First-principles data

We ran DFT-HSE06 on Cr3Si-type Nb3Rh (uniaxial [110] strain of +0.5%) and found that its DOS near E_F (about ±0.2 eV) is 0.388 states/eV per atom, its E_strain is 0.309 meV atom⁻¹ and its σ_uniaxial (tensile > 0) is 1.179 GPa.
When AgSnF6 in P-1 is calculated with DFT-r2SCAN, the DOS near E_F (about ±0.2 eV) is 0.611 states/eV per atom.
We ran DFT-PBEsol on Zr2Zn3In in Pmm2 and found that its DOS near E_F (about ±0.2 eV) is 0.539 states/eV per atom.
Experimentally, BFe2 (I4/mcm) has an ordered moment of 1.9 μB (tetragonal CuAl2-type, for Fe). We ran PBEsol+SOC on tetragonal BFe2 and found that its DOS near E_F (about ±0.2 eV) is 0.785 states/eV per atom, its maximum local spin moment is 1.904 μB and its largest single-atom μ_orb (magnitude) is 0.047 μB.
We ran DFT-PBEsol on Pt2Mo-type Ni2V in #71 ((001) in-plane biaxial strain of -1.6%) and found that its DOS near E_F (about ±0.2 eV) is 0.799 states/eV per atom, its mean magnitude of the group velocity on the Fermi surface is 3.649 10⁵ m/s, its E_strain is 8.190 meV atom⁻¹ and its average in-plane normal stress (+ tensile, − compressive) is -7.760 GPa.
We ran sX-LDA on IrW in #123 and found that its DOS near E_F (about ±0.2 eV) is 0.355 states/eV per atom and its mean magnitude of the group velocity on the Fermi surface is 9.856 10⁵ m/s.
When LiNbCu4 in F-43m is calculated with vdW-DF-cx, the DOS near E_F (about ±0.2 eV) is 0.688 states/eV per atom.
We ran MS1 on GaIr2Nb in #139 and found that its DOS near E_F (about ±0.2 eV) is 0.267 states/eV per atom and its mean magnitude of the group velocity on the Fermi surface is 4.306 10⁵ m/s.
When CoFeRhSi in #216 (uniaxial [001] strain of +1%) is calculated with DFT (LDA), the DOS near E_F (about ±0.2 eV) is 1.512 states/eV per atom, the mean magnitude of the group velocity on the Fermi surface is 1.880 10⁵ m/s, the near-E_F spin polarization is -68.94 % and the maximum local spin moment is 2.735 μB.
When N2Te in #227 is calculated with MS2, the DOS near E_F (about ±0.2 eV) is 0.412 states/eV per atom.
We ran DFT-r2SCAN on hcp Fe in P63/mmc (-0.75% biaxial strain in the (11-20) plane) and found that its DOS near E_F (about ±0.2 eV) is 1.125 states/eV per atom, its mean magnitude of the group velocity on the Fermi surface is 3.893 10⁵ m/s, its E_strain is 2.313 meV atom⁻¹ and its average in-plane normal stress (+ tensile, − compressive) is -5.203 GPa.
When Ca4PdZn in #123 is calculated with DFT-HSE06, the DOS near E_F (about ±0.2 eV) is 0.599 states/eV per atom.
When Si5CGe4 in I-4m2 is calculated with LDA+SOC, the DOS near E_F (about ±0.2 eV) is 0.065 states/eV per atom.
When La3CoSn in Pm-3m (+0.8% biaxial strain in the (111) plane) is calculated with r2SCAN+rVV10, the DOS near E_F (about ±0.2 eV) is 0.682 states/eV per atom.
When Sr2MgCu in P4mm is calculated with DFT-PBEsol, the DOS near E_F (about ±0.2 eV) is 0.542 states/eV per atom, the mean magnitude of the group velocity on the Fermi surface is 4.714 10⁵ m/s, the isotropic shear modulus μ (Hill approximation) is 14.20 GPa, the E_VRH is 35.64 GPa, the C11 is 46.21 GPa and the C12 is 10.06 GPa.
When BaLaNiO4 in I4mm is calculated with optB88-vdW, the DOS near E_F (about ±0.2 eV) is 0.168 states/eV per atom.
We ran DFT-PBEsol on CGe4Sn in #119 (+1.5% biaxial strain in (001), no Poisson relaxation) (remark: doubtful: the average over energy may be far from the value at the Fermi level itself, and can even change the other way) and found that its DOS near E_F (about ±0.2 eV) is 0.252 states/eV per atom.
We ran DFT-r2SCAN on AgPdZn in #107 and found that its DOS near E_F (about ±0.2 eV) is 0.269 states/eV per atom.
We ran DFT-PBEsol on Nb4InC2Te in P-6m2 and found that its DOS near E_F (about ±0.2 eV) is 0.485 states/eV per atom, its isotropic shear modulus μ (Hill approximation) is 89.69 GPa, its E_VRH is 229.8 GPa, its C11 is 292.4 GPa, its C12 is 82.23 GPa and its C13 is 136.3 GPa.
We ran DFT (LDA) on InNi4Sb in #12 (cell parameters taken from Ni4AgSb) and found that its DOS near E_F (about ±0.2 eV) is 0.631 states/eV per atom.
We ran revTPSS on AgAlSr2 in #225 (cell parameters taken from Sr2AgZn) and found that its DOS near E_F (about ±0.2 eV) is 0.784 states/eV per atom and its mean magnitude of the group velocity on the Fermi surface is 4.328 10⁵ m/s.
When Ba2RhCu2 in R-3m is calculated with HSE12, the DOS near E_F (about ±0.2 eV) is 0.546 states/eV per atom.
When MgNi2Zr in #225 ([001]–[110] shear strain: +1.5%) is calculated with PBEsol+SOC, the DOS near E_F (about ±0.2 eV) is 0.716 states/eV per atom and the mean magnitude of the group velocity on the Fermi surface is 4.465 10⁵ m/s.
When GaMoNi2 in #123 is calculated with BEEF-vdW, the DOS near E_F (about ±0.2 eV) is 0.885 states/eV per atom.